DFT-PBEsol run on ordered Mg₀.₇₅Zn₀.₂₅O (space group P4̄3m) (remark: without LO-TO splitting) finished: maximum zone-center phonon frequency (no LO-TO splitting) = 531 cm^-1
SG4 run on Zr₄CuGa (space group I422) finished: near-Fermi-level density of states (DOS, window half-width ≈ 0.4 eV) = 1.061 states/eV per atom
DFT-PBEsol run on MgAs2 (space group I4122) finished: frequency of the lowest Γ-point optical mode (negative values denote imaginary frequencies) = 73.54 cm^-1
DFT-PBEsol run on Rb2Li2SrP2 (space group R-3m) finished: bulk modulus B = 7 GPa
DFT-HSE06 run on W₅Ru₃ (space group Pm), using the W₅Mo₃ cell parameters finished: theoretical energy gap = 0.00 eV
DFT-r2SCAN run on LaPtCu₄ (space group F4̄3m) finished: near-Fermi-level density of states (DOS, window half-width ≈ 0.2 eV) = 0.531 states/eV per atom, ħω_p (directional average) = 4.197 eV, directionally averaged resistivity–mean free path product = 12.61 10⁻¹⁶ Ω m²
DFT-HSE06 run on ordered Sn₀.₂₅Ge₀.₇₅ (space group Cm) finished: V/N = 25.9 Å³/atom
DD-PBE0 run on selenium (space group C2/m) finished: theoretical smallest valence-to-conduction band gap at the same k-point = 1.520 eV [measured: Se (P3221): smallest direct gap = 1.95 eV (at an unstated temperature)]